[vdW-DF2] Fe2P in P-62m: lattice parameter a = 5.944 angstrom, unit-cell edge length c = 3.519 angstrom [experimental value: a = 5.87, c = 3.45 Å (C22 type)]
[DFT-HSE06] AlB2-type ZrB2: lattice parameter a = 3.159 angstrom, unit-cell edge length c = 3.524 angstrom [experimental value: a = 3.17, c = 3.532 Å (polycrystal, X-ray diffraction)]
[DFT-r2SCAN] cubic TiBr4: ΔHf = -1.37 eV atom⁻¹ [experimental value: formation enthalpy -620 kJ/mol]
[rVV10] defect chalcopyrite HgGa2Se4: average volume per atom = 27.0 A^3/atom
[DFT-r2SCAN] monoclinic GaTe in C2/m: average volume per atom = 32.1 A^3/atom [experimental value: volume 29.94 Å³/atom (diffraction)]
[PBEsol with its own U and V] Bi2Fe4O9 in Pbam, on the r2SCAN+U structure: spin moment of iron = 3.89 μ_B [experimental value: ordered moment 3.73 μB (single crystal, for Fe, 15 K, single-crystal neutron diffraction)]
[HSE06+D3] X2-Y2SiO5 in C2/c, No. 15: high-frequency dielectric constant = 3.18 [experimental value: electronic permittivity 3.16 (greatest principal value, infrared generalized ellipsometry)]
[DFT-r2SCAN] cubic BaSnO3 in Pm-3m, No. 221: bulk modulus B0 = 159 GPa [experimental value: bulk modulus 146 GPa (cubic, ceramic)]
[BEEF-vdW] yellow-phase CsSnI3: ΔHf = -1.02 eV atom⁻¹
[HSE06+D3] trigonal Te in P3_121, No. 152: average volume per atom = 31.6 A^3/atom [experimental value: volume 33.77 Å³/atom (diffraction)]
[revPBE] zircon-type YAsO4: average volume per atom = 13.8 A^3/atom [experimental value: volume 12.40 Å³/atom (diffraction)]
[DFT-PBEsol] scheelite-type CaWO4: average volume per atom = 12.8 A^3/atom [experimental value: volume 13.04 Å³/atom (298 K, diffraction)]
[revPBE] FeV2O4 in Fd-3m, No. 227: ΔHf = -1.79 eV atom⁻¹
[rev-vdW-DF2] orthorhombic LaGaO3 in Pnma: bulk modulus B0 = 159 GPa [experimental value: bulk modulus 165 GPa (second-order Birch-Murnaghan fit to published V-P data)]
[BLYP] cubic Y2O3: lattice parameter a = 10.756 angstrom [experimental value: a = 10.6 Å]
[DFT-HSE06] Ce15B8N25 in R-3c, No. 167: ΔHf = -1.42 eV atom⁻¹
[BEEF-vdW] K2S in Fm-3m, No. 225: average volume per atom = 35.5 A^3/atom [experimental value: volume 33.65 Å³/atom (diffraction)]
[diffusion Monte Carlo] cerussite (PbCO3) in Pnma, on the r2SCAN structure: cohesive energy E_coh = 5.27 eV atom⁻¹ [experimental value: cohesive energy 2358.3 kJ/mol (298 K)]
[B3LYP] siderite (FeCO3): computed minimum direct energy gap = 3.79 eV
[r2SCAN+D3] NaYbS2 in R-3m, No. 166: lattice parameter a = 3.926 angstrom, unit-cell edge length c = 19.299 angstrom [experimental value: a = 3.901, c = 19.736 Å (diffraction)]
[rev-vdW-DF2] Nb2SnC MAX phase in P6_3/mmc, No. 194: C33 = 261 GPa, C44 = 105 GPa, C66 = 79.7 GPa
[r2SCAN with independent particles and HSE06's gap, where absorption reaches 1 per μm] rock-salt MgO, r2SCAN-optimized structure: computed optical band gap = 6.54 eV [experimental value: band gap 7.8 eV (magnesia)]
[r2SCAN+D4] L21 Mn2VGa: ΔHf = -0.32 eV atom⁻¹
[optB86b-vdW] Pb3(B3O7)(NO3) in Pnma, No. 62: ΔHf = -1.72 eV atom⁻¹